r²SCAN shifted to the HSE06 gap predicts that CrSnSe2 [P1] has a refractive index n (λ → ∞) of 3.29, an ε<sub>∞</sub> of 10.8, a real refractive index (589 nm) of 4.03, a birefringence Δn at long wavelengths of 0.124, a birefringence (λ = 589 nm) of 0.148 and an E<sub>onset</sub> (direct absorption, α = 1/μm) of 1.46 eV. r²SCAN+rVV10 predicts that GeSbSe<sub>2</sub>I [#12] has a computed spin-orbit-corrected direct band-gap energy of 0.75 eV. r²SCAN predicts that SrHfO<sub>3</sub> (strontium hafnate) [#74] has a computed minimum direct energy gap of 4.66 eV and a computed energy gap including spin-orbit interaction of 4.58 eV. As measured, SrHfO3 (Pnma) has a band gap of 6.1 eV (film, spectroscopic ellipsometry). As measured, SrHfO3 (cubic perovskite, Pm-3m) has a band gap of 6.1 eV. r²SCAN gives ScTiAu<sub>4</sub>Al<sub>2</sub> [#123] a Fermi-level density of states g(E<sub>F</sub>) in the presence of SOC of 0.31 per eV per atom. r²SCAN predicts that Zr2AuGa [P4/mmm] has an ε<sub>1</sub> at 633 nm of -3.9 and an imaginary part of the dielectric function at 633 nm of 13. r²SCAN gives PbGdAgS<sub>3</sub> [#12] a V<sub>zz</sub> at the Ag nucleus of -5.99 ×10²¹ V/m², an EFG asymmetry parameter η at the Ag site of 0.10, a V<sub>zz</sub> at the Pb nucleus of 12.8 ×10²¹ V/m², an EFG asymmetry parameter η at the Pb site of 0.09, a V<sub>zz</sub> at the Gd nucleus of 1.89 ×10²¹ V/m² and an EFG asymmetry parameter η at the Gd site of 0.28. r²SCAN gives NbNi<sub>7</sub>Pt<sub>4</sub> [#2] a number of 4d electrons per niobium atom in filled states of 4.3, a mean energy of the filled niobium 4d states measured from the Fermi level of -3.66 eV, a number of 3d electrons per nickel atom in filled states of 8.8, a mean energy of the filled nickel 3d states measured from the Fermi level of -2.04 eV, a number of 5d electrons per platinum atom in filled states of 9.0 and a mean energy of the filled platinum 5d states measured from the Fermi level of -3.89 eV. r²SCAN gives Pt<sub>5</sub>CdP [#123] an intraband plasma frequency of 4.37 eV, a Fermi velocity v<sub>F</sub> (rms) of 5.32 ×10⁵ m/s, a figure of merit ρ<sub>0λ</sub> of 15.6 ×10⁻¹⁶ Ω m², a minimum plasma frequency of 4.24 eV, a maximum plasma energy ħω_p of 4.44 eV and a resistivity × MFP along the best axis of 15.6 ×10⁻¹⁶ Ω m². r²SCAN predicts that Zr<sub>5</sub>Si<sub>2</sub>Sb<sub>2</sub> [#64] has a number of 5p electrons per antimony atom in filled states of 3.6 and a mean energy of the filled antimony 5p states measured from the Fermi level of -3.37 eV. r²SCAN gives Mo<sub>2</sub>Fe<sub>5</sub>AlB<sub>2</sub> [#127] a number of 4d electrons per molybdenum atom in filled states of 5.2, a mean energy of the filled molybdenum 4d states measured from the Fermi level of -3.05 eV, a number of 3d electrons per iron atom in filled states of 6.9, a mean energy of the filled iron 3d states measured from the Fermi level of -2.30 eV, a number of 3p electrons per aluminum atom in filled states of 2.4 and a mean energy of the filled aluminum 3p states measured from the Fermi level of -3.91 eV. r²SCAN gives SrCuSn<sub>3</sub> [#63] an average Bader volume of Sr of 20.2 Å³, an average Bader volume of Cu of 18.0 Å³ and an average Bader volume of Sn of 30.8 Å³. r²SCAN gives Ag<sub>12</sub>Zn<sub>3</sub>In [#123] an absorptive part of the interband relative permittivity at 0.5 eV of 97, an absorptive part of the interband relative permittivity at 0.75 eV of 31, an absorptive part of the interband relative permittivity at 1 eV of 12, an absorptive part of the interband relative permittivity at 1.25 eV of 6.4, an absorptive part of the interband relative permittivity at 1.5 eV of 4.8 and an absorptive part of the interband relative permittivity at 2 eV of 6.6. r²SCAN predicts that Rb<sub>2</sub>NpSi<sub>3</sub>O<sub>9</sub> [#176] has a net magnetic moment μ of 0.2 μB/atom. HSE predicts that CsDyGeI<sub>6</sub> [#149] (remark: 4f levels left out) has a computed minimum direct energy gap of 3.82 eV, a computed energy gap including spin-orbit interaction of 3.62 eV and a computed spin-orbit-corrected direct band-gap energy of 3.62 eV. r²SCAN+rVV10 predicts that C<sub>2</sub>H<sub>12</sub>GaN<sub>2</sub>O<sub>11</sub>P<sub>3</sub> [#9] has a closest H–O contact distance of 1.01 angstrom, a closest N–H contact distance of 1.03 angstrom, a closest H–C contact distance of 1.09 angstrom, a closest P–O contact distance of 1.50 angstrom and a closest Ga–O contact distance of 1.93 angstrom. r²SCAN gives RbLu(SO<sub>4</sub>)<sub>2</sub> [#13] an electron effective mass for density of states calculations of 0.51 mₑ, a CB effective density of states at 300 K of 9.1e+18 per cm³, an energy difference between the first and second conduction bands of 0.22 eV, a hole effective mass of 16 mₑ, an effective hole mass for density of states calculations of 14 mₑ and an effective density of states at the valence band edge at 300 K of 1.3e+21 per cm³. r²SCAN gives Ca<sub>2</sub>ZrF<sub>8</sub> [#121] an average volume per atom of 14 Å³ per atom. r²SCAN predicts that Ca8CuN2 [C2/m] has an electron population outside the atomic regions per formula unit of 2.83. r²SCAN predicts that RhAsP [#4] has a convex hull distance ΔE<sub>hull</sub> of 12 meV/atom, an E<sub>coh</sub> per atom of 4.54 eV/atom and a density of 7.11 g/cc. r²SCAN+rVV10 predicts that KAg<sub>2</sub>ReBr<sub>8</sub> [#2] has an enthalpy of formation of -0.6 eV/atom. r²SCAN gives CaMg<sub>2</sub>Se<sub>3</sub> [#71] a closest Mg–Se contact distance of 2.70 angstrom and a closest Ca–Se contact distance of 2.85 angstrom. r²SCAN predicts that LaIr<sub>2</sub>Sn<sub>2</sub> [#11] (remark: metallic, and in good metals electrons carry most of the heat) has a Pugh's ratio B/G of 5.01, a longitudinal elastic wave velocity (v<sub>l</sub>) of 3.75 km/s, a transverse sound velocity of 1.49 km/s, an average speed of sound of 1.69 km/s, a Debye temperature of 178 K and a κ<sub>ph</sub>,min of 0.47 W/(m·K). r²SCAN predicts that Y<sub>2</sub>GaSnGe [#59] has a number of 4p electrons per germanium atom in filled states of 3.0 and a mean energy of the filled germanium 4p states measured from the Fermi level of -2.59 eV. r²SCAN predicts that BiScO3 [P21/c] has a hole mass 4° off the ab-plane normal of 2.2 mₑ, an effective mass of holes in the b direction of 7.2 mₑ and a hole eff. mass (4° from a) of 17 mₑ. r²SCAN predicts that Na<sub>2</sub>SeO<sub>4</sub> (sodium selenate) [#70] has a band gap pressure coefficient of 44.3 meV/GPa, a computed band-gap deformation potential dE_g/d ln V of -1.88 eV, a computed a<sub>V</sub> (lowest direct gap) of -2.34 eV and a bulk modulus of elasticity of 42.5 GPa. r²SCAN gives La<sub>2</sub>Cu<sub>4</sub>Ga<sub>3</sub>Sn [#115] an average Bader volume of La of 22.2 Å³, an average Bader volume of Cu of 16.8 Å³, an average Bader volume of Ga of 18.6 Å³ and an average Bader volume of Sn of 23.3 Å³. r²SCAN predicts that Ca<sub>2</sub>Pd<sub>5</sub>P<sub>2</sub> [#123] has a bare Drude plasma energy of 3.08 eV, a minimum unscreened plasma energy over polarizations of 2.91 eV, a lowest plasmon frequency of 13.37 eV, a plasmonic quality factor −ε<sub>1</sub>/ε<sub>2</sub> at 633 nm of 0.29, a solar absorptance of an opaque sample of 41 % and a T<sub>vis</sub> of a 10 nm film of 24 %. r²SCAN gives Ni<sub>3</sub>InTe<sub>2</sub> [#139] a G of 37.8 GPa, a tensile modulus of 98.6 GPa, a Poisson ratio of 0.30, a density of 7.75 g/cc, a bulk modulus of elasticity of 80.8 GPa and a universal anisotropy index (5G_V/G<sub>R</sub> + K<sub>V</sub>/K<sub>R</sub> − 6) of 0.34. r²SCAN gives Yb<sub>2</sub>Pd<sub>2</sub>Cd [#127] a C<sub>11</sub> of 105 GPa, a C<sub>12</sub> of 58.7 GPa, a C<sub>13</sub> of 61.2 GPa, a C<sub>33</sub> of 90.3 GPa, a C<sub>44</sub> of 39.8 GPa and a C<sub>66</sub> of 31.8 GPa. r²SCAN predicts that the 119Sn Mössbauer spectrum of Pd8SnAs2 [C2/m] has a Sn isomer shift relative to CaSnO<sub>3</sub> or SnO<sub>2</sub> of 1.54 mm/s, a Mössbauer quadrupole splitting of tin of 0.93 mm/s, a V<sub>zz</sub> at the Sn nucleus of -10.8 ×10²¹ V/m² and an EFG asymmetry parameter η at the Sn site of 0.50. r²SCAN predicts that CuAsP [P21/c] has a G of 50.5 GPa, a tensile modulus of 127 GPa, a Poisson ratio of 0.26, a density of 5.27 g/cc, a bulk modulus of elasticity of 86.3 GPa and a universal anisotropy index (5G_V/G<sub>R</sub> + K<sub>V</sub>/K<sub>R</sub> − 6) of 0.45. r²SCAN+rVV10 predicts that KAgAl<sub>2</sub>Br<sub>8</sub> [#147] has an average Bader volume of K of 25.6 Å³, an average Bader volume of Ag of 19.9 Å³, an average Bader volume of Al of 5.3 Å³ and an average Bader volume of Br of 39.0 Å³.